GaAl₃N₄ (C2/m) (biaxial ε_∥ = -1%, (001) plane) was studied in PBEsol, where its mean atomic volume equals 10 A^3/atom.
Within PBE, ZrC (Fm3̄m) (same cell size and shape as ZrN) is found to have a K_0 of 291 GPa. In experiments on unstrained ZrC (Fm-3m), the bulk modulus is 223.1 GPa.
Within PBE+D3(BJ), R-Nb₂O₅ (C2/m) is found to have a mean atomic volume of 14 A^3/atom. Measurements on Nb2O5 (C2/m) find a volume of 14.64 Å³/atom (diffraction).
Within PBE, Pb₃Sn₃STe₅ (Pmmm) is found to have a mean atomic volume of 33 A^3/atom.
ThCr2Si2-type KNi₂Se₂ (at 4.5 gigapascals) was studied in PBE, where its density of states N(E) averaged over approximately E_F ± 0.2 eV equals 1.055 states/eV per atom.
Within MEAM (force field), Fe₃CoNi₈ (Pmmm) (biaxial ε_∥ = -2.4%, (001) plane) is found to have a mean atomic volume of 11 A^3/atom.
Within PBE, HfMoN₂ (Pnnm) (+0.5% [010] uniaxial strain) is found to have a density of states N(E) averaged over approximately E_F ± 0.2 eV of 0.415 states/eV per atom.
NbSSe (P6̄m2) was studied in PBE+D3(BJ), where its mean atomic volume equals 20 A^3/atom.
ferroelectric NaNO₂ (-0.8% [010] uniaxial strain) was studied in PBEsol (remark: without LO-TO splitting), where its highest optical phonon frequency at Γ equals 1337 cm-1. Experimentally, unstrained NaNO2 (Imm2) has a highest zone-centre phonon of 1327 cm⁻¹ (powder, Raman).
A 2D slab of MnBi₂Te₄ (ε_biax = +1.6% in plane) was studied in r2SCAN, where its total magnetic moment per atom equals 0.7 Bohr magnetons per atom.
Within PBEsol, Zr₂Ti₂NbN₅ (Immm) (at 16 gigapascals) is found to have a calculated band gap of 0.0 eV.
Within SevenNet-l3i5 (machine-learned potential), Ca2ZrHfO6 (P4/mmm) is found to have a K_0 of 163 GPa.